Calculated properties

Task: estimate the HSE06@PBE result for Ge4S2SeTe (Pm) (+1% equibiaxial strain in (001)).
Answer: theoretical minimum direct band gap 1.213 eV

Task: estimate the WC result for LiInSe2 (Pna21) (-3% (010) biaxial strain, out-of-plane dimension fixed).
Answer: theoretical minimum direct band gap 1.734 eV
Experimentally, unstrained LiInSe2 (Pna21) has a band gap of 2.83 eV (300 K, UV-vis-NIR transmission).